Calculated properties

formula  symmetry  case  method  remark  result  experiment
GaAlP<sub>2</sub>  P3m1, trigonal  -  DFT-PBE  doubtful  CBM effective mass 0.15 m_e  -
SnSi<sub>4</sub>C<sub>5</sub>  Imm2, orthorhombic  -0.5% biaxial strain in the (001) plane  HSE06@PBE  -  calculated band gap 1.66 eV  -
Sc<sub>2</sub>TiBiO<sub>6</sub>  R3, rhombohedral  +0.8% biaxial strain in the (11-20) plane  DFT-PBEsol  -  volume per atom 12.4 Å³ per atom  -
MgZnO2  R-3m  -  revPBE+D3(BJ)+U  -  volume per atom 9.0 Å³ per atom  -
carbon (C)  R-3m, rhombohedral  +1.2% biaxial strain in the (0001) plane  GFN1-xTB (tight binding)  -  E<sub>strained</sub> − E<sub>unstrained</sub> 11.15 meV/atom; avg. in-plane stress (+ = tension) 16.62 GPa  -
MnFePdNi  Pmmm, orthorhombic  -  PET-OMat-S (machine-learned potential)  -  bulk modulus B<sub>0</sub> 90 GPa  -
LiTl<sub>2</sub>VF<sub>6</sub>  C2/c, monoclinic  -  PBE+U  -  maximum spin magnetic moment on a single atom 1.900 μ_B  -
Ni<sub>7</sub>AuIn<sub>4</sub>  P2/m, monoclinic  -  DFT-PBEsol  -  density of states N(E) averaged over approximately E<sub>F</sub> ± 0.4 eV 0.704 states/eV per atom  -
GeHfCSn  P3m1  -  MACE-MPA-0 (machine-learned potential)  without LO-TO splitting  highest-frequency Γ mode without LO–TO splitting 534 1/cm  -
post-perovskite calcium iridate  -  at 16 GPa  DFT-PBE  doubtful  density of states N(E) averaged over approximately E<sub>F</sub> ± 0.2 eV 0.595 states/eV per atom; maximum spin magnetic moment on a single atom 0.236 μ_B  -
TaMo2ReS8  P2/m, #10  at 3 GPa  rev-vdW-DF2  -  volume per atom 16.9 Å³ per atom  -
Cd4SSe3  Pm  -  DFT-PBEsol  -  E<sub>form</sub> -0.57 eV/atom  -
Sc<sub>3</sub>Ga<sub>2</sub>AlN<sub>6</sub>  Cm, monoclinic  +0.8% biaxial strain in the (100) plane  DFT-r2SCAN  -  ⟨ε<sub>∞</sub>⟩ 5.874; directionally averaged long-wavelength refractive index 2.424  -
NbSi4C5  P3m1  -  DFT-PBE  -  E<sub>form</sub> -0.08 eV/atom  -
SnZnO2  P4mm  -  PBE+D3(BJ)  doubtful: the cell is unstable against strain in DFT  C<sub>11</sub> 90.75 GPa; C<sub>12</sub> 83.98 GPa; C<sub>13</sub> 9.69 GPa; C<sub>33</sub> 20.34 GPa; C<sub>44</sub> -5.15 GPa  -
Pd2CoNiO4  C2/m  -  PET-OMat-S (machine-learned potential)  -  volume per atom 10.9 Å³ per atom  -
MnFePt<sub>2</sub>  P4/mmm, tetragonal  on the lattice of MnFeNi2  DFT-PBEsol  -  maximum spin magnetic moment on a single atom 2.011 μ_B  -
lanthanum monoxide (LaO)  Fm-3m, cubic  -  DFT-PBEsol  -  Poisson's ratio (Voigt–Reuss–Hill average) 0.286; longitudinal sound velocity v<sub>l</sub> (polycrystalline) 5.491 km/s; aggregate shear-wave velocity V<sub>S</sub> 3.006 km/s; Θ<sub>D</sub> (elastic) 392.0 K  Debye temperature = 305 K (polycrystal, calorimetric, normal-state heat capacity)
Sr<sub>2</sub>ZnMoO<sub>6</sub>  Fm-3m, cubic  -2% uniaxial strain along [001]  DFT-PBE  -  E<sub>strained</sub> − E<sub>unstrained</sub> 2.534 meV/atom; uniaxial stress σ (positive in tension) -3.061 GPa  -
GdFeO3-type barium zirconium sulfide  -  -4.5% biaxial strain in the (010) plane  DFT-PBE  -  longest Ba bond length in the first coordination shell 3.624 Å; strain along the (010) plane normal 4.703 %  -
cubic SZO  -  at 6 GPa  PBE0@PBE  -  calculated E<sub>g</sub> (direct) 6.302 eV  -
FeAlO3  R32  -  DFT-PBEsol  not the ground state  calculated band gap 0.00 eV  -
Hf<sub>2</sub>ZrTiSe<sub>8</sub>  P-3m1, trigonal  -2.4% biaxial strain in the (0001) plane  DFT (LDA)  -  density of states N(E) averaged over approximately E<sub>F</sub> ± 0.4 eV 0.234 states/eV per atom  -
Pb<sub>3</sub>Se<sub>2</sub>Te  I4/mmm, tetragonal  -  DFT-r2SCAN  doubtful: it includes the strain energy of another functional's geometry  E<sub>form</sub> -0.59 eV/atom  -